DFT results

With r2SCAN, we obtain for I substituting for Se in Cd4SSe2Te [I-42m] (1 in 8) a lattice parameter a of 6.241 Å, a c-axis length of 12.44 Å, a ⟨d⟩ from the doped site to its 4 NNs of 3.044 Å and a change in average atomic volume of 3.048 %. Calculations on Er at the Nb position in ilmenite NbLiO$_{3}$ (1/8 substitution) with PBEsol (remark: doubtful: the cells may differ in a second way, such as a distortion that only some of them made, so their differences needn't come from the stated change) yield a total spin magnetic moment of the cell of 5 Bohr magnetons. Calculations on the Fr$_{2}$TeS$_{2}$(110) surface [Cmc2$_{1}$] (6.4-Å-thick slab) with PBEsol yield a surface energy of 0.18 J m-2. Calculations on a neutral native Ga interstitial in ordered Ga$_{0.75}$Al$_{0.25}$As [P2$_{1}$] (simulation box of 64 atoms) with HSE06 yield a calculated largest eigenvalue gap in the neighborhood of the Fermi level of 0.420 eV and a calculated energy of the lowest unoccupied state relative to the highest occupied state of 0.000 eV. Measurements on Ga0.75Al0.25As (alloy, F-43m) find a band gap of 1.81 eV (film, 300 K, direct, reflectivity). With optB86b-vdW, we obtain for InSbSnS [R3m] (remark: doubtful: it includes the strain energy of another functional's geometry) a ΔH$_{f}$ of -0.25 eV/atom. With optB88-vdW, we obtain for the (101) surface of Ta2Rh [I4/mcm] (11.9 Å film) an electron work function of 4.16 eV. With r2SCANh, we obtain for P at the O position (next to 2 Pt and 1 Ti) in PtTiO$_{4}$ [I4$_{1}$md] (1/24 substitution) (remark: doubtful) a calculated largest eigenvalue gap in the neighborhood of the Fermi level of 0.848 eV. With PBEsol, we obtain for the ordered Cd$_{0.8}$Zn$_{0.2}$S(11-20) surface [R3m] (4.0-Å-thick slab) a surface energy of 0.35 J m-2. With r2SCAN0, we obtain for Sb at the S position (next to 4 Zn) in ordered Cd$_{0.4}$Zn$_{0.6}$S [Cm] (1/15 substitution) a calculated energy of the lowest unoccupied state relative to the highest occupied state of 0.000 eV. With r2SCAN+SOC, we obtain for the SnPd$_{6}$La$_{2}$(10-11) surface [P-3m1] (7.7-Å-thick slab) an electronic density of states near the Fermi level (within about 0.2 eV) of 0.434 states/eV per atom. With HSE12s, we obtain for the half-Heusler IrZrAs(110) surface (4.3-Å-thick slab) (remark: doubtful: it includes the strain energy of another functional's geometry) a surface energy of 1.85 J m-2. With r2SCAN+SOC, we obtain for the (001) surface of Nb2B3 [Cmcm] (4.7 Å film) (remark: doubtful: it includes the strain energy of another functional's geometry) a surface energy of 3.23 J m-2. Calculations on NbTa$_{3}$C$_{5}$ [Cm] with PET-OMat-S (machine-learned potential) yield an incompressibility of 249 GPa. Calculations on Ga$_{5}$MnZr [P4/mmm] with HSEsol yield an electronic density of states near the Fermi level (within about 0.4 eV) of 0.313 states/eV per atom, a spin polarization near the Fermi level of -7.32 % and a maximum local spin moment of 3.034 Bohr magnetons. Calculations on a neutral N vacancy (site 1 of 2) in beta-Si$_{3}$N$_{4}$ (28-atom cell, N-rich growth conditions) with PET-OMat-S (machine-learned potential) yield an E$_{f}$ of 4.72 eV. With HSE06, we obtain for the (110) surface of TaWGe2Si2 [P4/mmm] (9.3 Å film) an electronic density of states near the Fermi level (within about 0.2 eV) of 0.477 states/eV per atom. Calculations on AuCuIr$_{6}$Y$_{8}$ [I4/mmm] with PET-OMat-S (machine-learned potential) yield an atomic volume of 20.7 Å3/atom. Calculations on Lu at the Ti position in ramsdellite-type TiO$_{2}$ (1/8 substitution) with GAM yield a total spin magnetic moment of the cell of 0.999 Bohr magnetons and a maximum local spin moment of 0.576 Bohr magnetons. With r2SCAN+rVV10, we obtain for the Ir$_{2}$Ti(100) surface [Cmmm] (7.7-Å-thick slab) (remark: doubtful: it includes the strain energy of another functional's geometry) a surface energy of 3.51 J m-2. Calculations on the (110) surface of Mn2Fe3Pd3Ni2 [P4mm] (5.7 Å film) with HSE06 (remark: not the ground state) yield an electron work function of 4.30 eV. With PBEsol, we obtain for SnAu$_{3}$Ag$_{5}$ [Imm2] an electronic density of states near the Fermi level (within about 0.4 eV) of 0.281 states/eV per atom and an Ag$_{8}$Sn–Au$_{8}$Sn mixing energy (I4/mmm endmembers as reference) of -44.18 meV atom⁻¹. Calculations on CuAu$_{3}$ [Pmmm] with PET-MAD-S 1.6 (machine-learned potential) yield an atomic volume of 16.2 Å3/atom. Experimentally, CuAu3 (Pm-3m) has a volume of 15.76 Å³/atom (diffraction). Calculations on Li$_{8}$PbNa$_{7}$S$_{8}$ [Cm] (pair arrangement: intermediate) with vdW-DF2 (remark: doubtful: it includes the strain energy of another functional's geometry) yield an E$_{int}$ of the pair (< 0 for attraction) of -0.992 eV. Calculations on Rh$_{3}$Y$_{2}$Si [P6$_{3}$/mmc] with HSE06 yield a calculated band gap of 0.00 eV. With r2SCAN, we obtain for W at the Ta position (next to 6 N) in Nb$_{4}$Ta$_{2}$CN$_{5}$ [Pmm2] (1/8 substitution) a ΔE$_{sub}$ of 1.41 eV. Calculations on neutral Ga on the Mn site in Ga$_{2}$Co$_{3}$Mn [P-3m1] (36-site supercell, all Δμ = 0 relative to the elemental phases) with r2SCAN (remark: doubtful) yield an E$_{f}$ of 0.14 eV. With PBEsol, we obtain for Ti$_{5}$Si [R32] an electronic density of states near the Fermi level (within about 0.2 eV) of 0.932 states/eV per atom. With PBEsol, we obtain for Ca$_{2}$TeCl$_{2}$ [P-3m1] an atomic volume of 27.1 Å3/atom. With r2SCAN, we obtain for Al$_{12}$RhIr$_{3}$ [Imm2] a ρ of 6.832 g/cc, a nearest-neighbor distance averaged over all atoms of 2.505 Å, a lattice parameter a of 4.266 Å, a lattice constant b of 15.48 Å, a c-axis length of 7.386 Å and a mean Ir–neighbor distance (11 nearest neighbors) of 2.660 Å. Calculations on a neutral Hf vacancy (next to 6 Hf, 2 Ir and 6 Zn) in Zn$_{3}$IrHf$_{4}$ [Pmmm] (simulation box of 32 atoms) with rev-vdW-DF2 yield an electronic density of states near the Fermi level (within about 0.4 eV) of 0.527 states/eV per atom. Calculations on FeRu$_{2}$HfC [P4/mmm] with r2SCAN-L yield an electronic density of states near the Fermi level (within about 0.4 eV) of 0.482 states/eV per atom. Calculations on a neutral Mo vacancy in MoTaS$_{4}$ [P-6m2] (simulation box of 24 atoms) with r2SCAN+D3(BJ) yield an electronic density of states near the Fermi level (within about 0.4 eV) of 0.653 states/eV per atom.